KBaAs in P63/mmc; evGW@r2SCAN; calculated smallest direct gap 1.576 eV
aluminum arsenate in I-4, (001)-plane biaxial strain: +3%, cell clamped out of plane; DFT-HSE06; calculated smallest direct gap 6.349 eV; energy relative to the unstrained cell 3.471 meV/atom; mean in-plane stress, positive in tension 1.382 GPa
Cd3In3P3Se2S in Cm, at p = 0.5 GPa; DD-r2SCANH; calculated smallest direct gap 1.721 eV
Cs3Ag2Cl2Br3 in I4/mmm, uniaxial ε_[110] = +2%, ε⊥ = 0; DD-r2SCANH+SOC; calculated smallest direct gap 5.653 eV
Sr2CaSe3 in P-3m1; DFT-HSE06; calculated smallest direct gap 3.825 eV
cubic perovskite cesium magnesium chloride, at p = 4 GPa; DD-RSH-CAM; calculated smallest direct gap 7.829 eV [measured: CsMgCl3 (P63/mmc) at ambient pressure: band gap 8.5 eV]
TlLiZn3O4 in Cm, same cell size and shape as TlLiCd3O4; DFT-HSE06 (remark: doubtful: a control may not isolate what it is meant to, or may not be quite as described); calculated smallest direct gap 3.100 eV
ZrSi2C3 in Imm2, (100) biaxial strain, ε = -1.2%; DFT-r2SCAN; calculated smallest direct gap 0.514 eV
LaBiGa2O6 in Imm2; DFT-PBEsol; calculated smallest direct gap 3.316 eV
ordered Mg0.5Zn0.5S in P-4m2; DSH; calculated smallest direct gap 4.511 eV
tetragonal rutile tin dioxide, (110) biaxial strain, ε = -2%; GLLB-SC; calculated smallest direct gap 3.582 eV [measured: unstrained SnO2 (rutile, P42/mnm): band gap 3.8 eV (powder, UV-vis-NIR diffuse reflectance)]
Li2GeMoN4 in I-4, (001) biaxial strain, ε = +1%; DD-RSH-CAM; calculated smallest direct gap 3.544 eV
ordered Sc0.25Al0.75N in Pm, (100) biaxial strain, ε = +1%; DFT-HSE06; calculated smallest direct gap 4.830 eV
AlGaSSe2 in R3m; HSE06+D3; calculated smallest direct gap 2.648 eV
zinc telluride in P42/mnm; HISS+SOC; calculated smallest direct gap 2.384 eV [measured: ZnTe (F-43m): band gap 2.39 eV (2 K)]
anatase (titanium dioxide); DFT (LDA); calculated smallest direct gap 2.436 eV [measured: smallest direct gap 3.98 eV (anatase, experiment quoted from earlier work)]
Sn2GeSi5 in R3m; TM (remark: doubtful: the gap is so narrow that the bands may be crossed or inverted); calculated smallest direct gap 0.279 eV
PNO in P-4; sX-LDA; calculated smallest direct gap 5.645 eV
Ga2STe2 in Imm2; HLE17; calculated smallest direct gap 1.861 eV
HgZn5S4Te2 in R3, sheared by +4.5% between the [11-20] and [0001] axes; SCAN0; calculated smallest direct gap 2.304 eV
MgNb2O6 in Amm2, on the lattice of MgV2O6; DFT-r2SCAN; calculated smallest direct gap 3.716 eV [measured: unstrained MgNb2O6 (Pbcn): optical gap 4.2 eV (single crystal, 15 K, optical absorption edge)]
1T-tin diselenide in P-3m1, (0001)-plane biaxial strain: +3%, cell clamped out of plane; r2SCAN+D3(BJ); calculated smallest direct gap 0.934 eV [measured: unstrained SnSe2 (CdI2 type, P-3m1): smallest direct gap 1.62 eV (single crystal, 300 K, forbidden direct transitions, optical absorption edge)]
PbZnSSe in P63mc, at p = 1 GPa; DFT-HSE06; calculated smallest direct gap 2.160 eV
AsSBr in P63mc; PBEsol+D3(BJ); calculated smallest direct gap 1.484 eV